First-principles data

At the GGA-PBEsol level, spinel magnesium cobaltite shows a density of 5.170 g/cm³, a mean distance to the nearest neighbour of 1.918 Å, a lattice constant a of 8.091 Å and a mean distance from the Co site to its 6 nearest neighbours of 1.911 Å. Experiment gives it a = 8.13 Å (H1_1 (spinel type), diffraction). According to GGA-PBE, iron(II) sulfide (Pnma) has a density of 6.096 g/cm³, a mean distance to the nearest neighbour of 2.222 Å, a lattice constant a of 5.179 Å, a lattice constant b of 3.320 Å, a lattice constant c of 5.570 Å and a shortest distance from Fe to another atom of 2.222 Å. In the lab, FeS (phase not stated) shows a density of 4.84 g/cm³ (293 K). According to GGA-PBEsol, MoCoSi4 (R-3m) has a density of 5.293 g/cm³, a mean distance to the nearest neighbour of 2.305 Å, a lattice constant a of 3.617 Å, a lattice constant c of 22.20 Å and a mean distance from the Mo site to its 8 nearest neighbours of 2.607 Å. According to r²SCAN, zinc-blende GeC (F-43m) has a density of 5.886 g/cm³, a mean distance to the nearest neighbour of 1.979 Å, a lattice constant a of 4.571 Å and a mean distance from the Ge site to its 4 nearest neighbours of 1.979 Å. At the GGA-PBEsol level, Pb2GaNbO6 (Amm2) shows a density of 8.829 g/cm³, a mean distance to the nearest neighbour of 2.040 Å, a lattice constant a of 7.919 Å, a lattice constant b of 5.638 Å, a lattice constant c of 5.670 Å and a mean distance from the Ga site to its 6 nearest neighbours of 2.005 Å. According to GGA-PBEsol, TaSbO5 (Amm2) has a density of 6.567 g/cm³, a mean distance to the nearest neighbour of 1.930 Å, a lattice constant a of 3.841 Å, a lattice constant b of 3.864 Å, a lattice constant c of 13.04 Å and a mean distance from the Sb site to its 6 nearest neighbours of 1.985 Å. At the r²SCAN level, Tl2SnGeCl6 (Pm) shows a density of 4.469 g/cm³, a mean distance to the nearest neighbour of 2.587 Å, a lattice constant a of 5.770 Å, a lattice constant b of 6.984 Å, a lattice constant c of 7.733 Å and a β of the conventional cell of 104.2 °. According to GGA-PBE, Pt3Bi2Se2 (I2_13) (uniaxial [110] strain of -2%) has a density of 11.84 g/cm³, a mean distance to the nearest neighbour of 2.567 Å, a shortest distance from Pt to its first shell of neighbours of 2.458 Å, a longest distance from Pt to its first shell of neighbours of 2.469 Å and a mean transverse strain of 0.866 %. At the DFT-LDA level, zinc-blende AlAs (F-43m) shows a density of 3.761 g/cm³, a mean distance to the nearest neighbour of 2.445 Å, a lattice constant a of 5.646 Å and a mean distance from the As site to its 4 nearest neighbours of 2.445 Å. In the lab, it shows a density of 3.76 g/cm³ (zincblende) and a = 5.66 Å (zincblende, 291 K). At the GGA-PBEsol level, rock-salt AgCl (Fm-3m) (-1.5% uniaxial strain along [110]) shows a density of 5.907 g/cm³, a mean distance to the nearest neighbour of 2.718 Å, a shortest distance from Cl to its first shell of neighbours of 2.718 Å, a longest distance from Cl to its first shell of neighbours of 2.728 Å and a mean transverse strain of 0.672 %. Measurements on unstrained AgCl (Fm-3m) find a density of 5.56 g/cm³ (single crystal, 293 K). At the GGA-PBE level, B2 MgSc (Pm-3m) shows a density of 2.471 g/cm³, a mean distance to the nearest neighbour of 3.115 Å, a lattice constant a of 3.597 Å and a mean distance from the Sc site to its 8 nearest neighbours of 3.115 Å. As measured, it has a = 3.597 Å (experiment quoted from Pearson's Handbook). According to GGA-PBEsol, BC8 carbon has a density of 3.620 g/cm³, a mean distance to the nearest neighbour of 1.454 Å, a lattice constant a of 4.450 Å and a mean distance from the C site to its 4 nearest neighbours of 1.579 Å. When C (phase not stated) is measured, the density is 2.25 g/cm³. According to GGA-PBE, Ba2ZrTiO6 (Fm-3m) ((001) biaxial strain, ε = +4.5%) has a density of 5.678 g/cm³, a mean distance to the nearest neighbour of 2.223 Å, a shortest distance from O to its first shell of neighbours of 1.933 Å, a longest distance from O to its first shell of neighbours of 2.193 Å and a strain normal to the (001) plane of -2.464 %. According to GGA-PBEsol, BaSrFeBiO6 (F-43m) (-0.5% uniaxial strain along [110]) (remark: not the ground state) has a density of 7.085 g/cm³, a mean distance to the nearest neighbour of 2.085 Å, a shortest distance from Sr to its first shell of neighbours of 2.759 Å, a longest distance from Sr to its first shell of neighbours of 3.048 Å and a mean transverse strain of 0.436 %. According to GGA-PBE, FePdB2 (Amm2) has a density of 8.195 g/cm³, a mean distance to the nearest neighbour of 1.993 Å, a lattice constant a of 3.057 Å, a lattice constant b of 3.070 Å, a lattice constant c of 7.940 Å and a mean distance from the Pd site to its 7 nearest neighbours of 2.299 Å. According to GGA-PBE, Ba2LaNbO6 (Amm2) has a density of 5.428 g/cm³, a mean distance to the nearest neighbour of 2.159 Å, a lattice constant a of 8.352 Å, a lattice constant b of 6.533 Å, a lattice constant c of 6.755 Å and a mean distance from the La site to its 6 nearest neighbours of 2.397 Å. According to r²SCAN, NbZrCN (R3m) has a density of 7.429 g/cm³, a mean distance to the nearest neighbour of 2.249 Å, a lattice constant a of 3.208 Å, a lattice constant c of 15.81 Å and a mean distance from the Nb site to its 6 nearest neighbours of 2.248 Å. According to r²SCAN, SrBaZr2O6 (P4/mmm) has a density of 5.731 g/cm³, a mean distance to the nearest neighbour of 2.253 Å, a lattice constant a of 4.178 Å, a lattice constant c of 8.356 Å and a mean distance from the Ba site to its 12 nearest neighbours of 2.980 Å. At the r²SCAN level, KMgLaH6 (P3m1) shows a density of 3.285 g/cm³, a mean distance to the nearest neighbour of 2.061 Å, a lattice constant a of 5.410 Å, a lattice constant c of 4.155 Å and a mean distance from the La site to its 6 nearest neighbours of 2.478 Å. According to GGA-PBEsol, SrCo2Ge2 (I4/mmm) has a density of 6.875 g/cm³, a mean distance to the nearest neighbour of 2.488 Å, a lattice constant a of 3.973 Å, a lattice constant c of 10.73 Å and a mean distance from the Sr site to its 16 nearest neighbours of 3.261 Å. Experimentally, it has a = 4.08, c = 10.65 Å. According to r²SCAN, LiNbO3 (Amm2) has a density of 3.962 g/cm³, a mean distance to the nearest neighbour of 1.868 Å, a lattice constant a of 3.856 Å, a lattice constant b of 5.497 Å, a lattice constant c of 5.847 Å and a mean distance from the Li site to its 12 nearest neighbours of 2.792 Å. Experiment gives LiNbO3 (trigonal, R3c) a density of 4.64 g/cm³ (X-ray density). At the GGA-PBE level, cobalt aluminide (R-3m) shows a density of 5.500 g/cm³, a mean distance to the nearest neighbour of 2.471 Å, a lattice constant a of 2.708 Å, a lattice constant c of 24.50 Å and a mean distance from the Co site to its 12 nearest neighbours of 2.590 Å. In the lab, CoAl (Pm-3m) shows a density of 6.1 g/cm³. According to GGA-PBEsol, Bi2CoAlO6 (R3) has a density of 9.164 g/cm³, a mean distance to the nearest neighbour of 1.995 Å, a lattice constant a of 5.368 Å, a lattice constant c of 13.07 Å and a mean distance from the Co site to its 6 nearest neighbours of 1.920 Å. At the GGA-PBEsol level, hafnium silicate (I4_1md) shows a density of 7.395 g/cm³, a mean distance to the nearest neighbour of 1.808 Å, a lattice constant a of 6.381 Å, a lattice constant c of 5.968 Å and a mean distance from the Si site to its 6 nearest neighbours of 1.843 Å. As measured, HfSiO4 (hafnon, zircon type, I41/amd) has a density of 7 g/cm³.